DFT results

At the r2SCAN meta-GGA level, B2 TiFe shows a shear modulus G of 117 GPa and an elastic modulus of 295 GPa.
According to r2SCAN meta-GGA, Y$_{3}$InN in Pm$\bar{3}$m has a shear modulus G of 70 GPa and an elastic modulus of 167 GPa.
According to r2SCAN+rVV10, Sr$_{3}$Zn$_{2}$P$_{4}$ in C2/m has a shear modulus G of 39 GPa and an elastic modulus of 97 GPa.
According to r2SCAN meta-GGA, Ni6TbGe4 in R-3m has a shear modulus G of 38 GPa and an elastic modulus of 106 GPa.
According to r2SCAN meta-GGA, CaNbO$_{3}$ in Pnma has a shear modulus G of 83 GPa and an elastic modulus of 215 GPa.
According to r2SCAN+rVV10, Y$_{5}$Te$_{4}$I in I4/m has a shear modulus G of 21 GPa and an elastic modulus of 57 GPa.
At the r2SCAN meta-GGA level, Mn3Fe3(PO4)4 in P-1 shows a shear modulus G of 41 GPa and an elastic modulus of 106 GPa.
According to r2SCAN+rVV10, Sr$_{2}$Si$_{5}$N$_{8}$ in Pmn2$_{1}$ has a shear modulus G of 98 GPa and an elastic modulus of 246 GPa.
According to r2SCAN+U, RaNi$_{2}$F$_{6}$ in P$\bar{3}$1m has a shear modulus G of 22 GPa and an elastic modulus of 60 GPa.
According to r2SCAN+rVV10, monoclinic Li$_{2}$SO$_{4}$ has a shear modulus G of 18 GPa and an elastic modulus of 46 GPa.
According to r2SCAN+rVV10, orthorhombic CaGeO$_{3}$ perovskite has a shear modulus G of 118 GPa and an elastic modulus of 297 GPa. Experimentally, it has a shear modulus of 109.5 GPa (ultrasonic interferometry with synchrotron X-rays).
According to r2SCAN meta-GGA, LiSr$_{2}$Fe$_{2}$N$_{3}$ in C2/c has a shear modulus G of 44 GPa and an elastic modulus of 111 GPa.
According to r2SCAN meta-GGA, KAlTi3O8 in Cm has a shear modulus G of 56 GPa and an elastic modulus of 149 GPa.
According to r2SCAN meta-GGA, Gd$_{2}$Cu$_{2}$Sn in Cmmm has a shear modulus G of 35 GPa and an elastic modulus of 90 GPa.
At the r2SCAN meta-GGA level, half-Heusler TiNiSn shows a shear modulus G of 77 GPa and an elastic modulus of 194 GPa. When it is measured, the shear modulus is 67.5 GPa (half-Heusler, isotropic polycrystal, printed as c44, RUS) and the Young's modulus is 171.6 GPa (half-Heusler, polycrystal, RUS).
According to r2SCAN meta-GGA, ThPd$_{4}$ in P4/m has a shear modulus G of 54 GPa and an elastic modulus of 145 GPa.
At the r2SCAN+U level, Ga$_{2}$Al$_{2}$Sb$_{2}$O$_{9}$ in Pbam shows a shear modulus G of 68 GPa and an elastic modulus of 170 GPa.
At the r2SCAN meta-GGA level, BaCuBi in P6$_{3}$/mmc shows a shear modulus G of 28 GPa and an elastic modulus of 70 GPa.
According to r2SCAN+U, TiNiTeO6 in P-31c has a shear modulus G of 72 GPa and an elastic modulus of 185 GPa.
According to r2SCAN meta-GGA, ThAuSi in P-6m2 has a shear modulus G of 66 GPa and an elastic modulus of 168 GPa.
According to r2SCAN meta-GGA, PbTi3N in Cmcm has a shear modulus G of 55 GPa and an elastic modulus of 144 GPa.
According to r2SCAN+rVV10, Ni4Sb3Se5 in R3 has a shear modulus G of 53 GPa and an elastic modulus of 137 GPa.
At the DFT (PBEsol) level, C15b YMgNi$_{4}$ shows a shear modulus G of 66 GPa and an elastic modulus of 170 GPa.
At the r2SCAN meta-GGA level, Cu$_{3}$AlSe$_{4}$ in I$\bar{4}$2m shows a shear modulus G of 18 GPa and an elastic modulus of 51 GPa.
At the r2SCAN meta-GGA level, Ca$_{2}$SF$_{2}$ in P$\bar{3}$m1 shows a shear modulus G of 43 GPa and an elastic modulus of 108 GPa.
According to r2SCAN meta-GGA, SrCu$_{4}$P$_{3}$ in P4/mmm has a shear modulus G of 55 GPa and an elastic modulus of 141 GPa.
At the r2SCAN+rVV10 level, MgNiIn4 in I4/mcm shows a shear modulus G of 26 GPa and an elastic modulus of 68 GPa.
According to r2SCAN meta-GGA, SrCa$_{2}$Mg in P4mm has a shear modulus G of 10 GPa and an elastic modulus of 26 GPa.
According to r2SCAN meta-GGA, ScPdIn in P$\bar{6}$2m has a shear modulus G of 35 GPa and an elastic modulus of 94 GPa.
At the r2SCAN meta-GGA level, PrAlGe in I41md shows a shear modulus G of 56 GPa and an elastic modulus of 137 GPa.
At the r2SCAN meta-GGA level, CuSn$_{2}$As$_{3}$ in Cc shows a shear modulus G of 33 GPa and an elastic modulus of 83 GPa.
At the r2SCAN meta-GGA level, ordered Ta$_{2.5}$Nb$_{2.5}$Mo in C2/m shows a shear modulus G of 40 GPa and an elastic modulus of 112 GPa.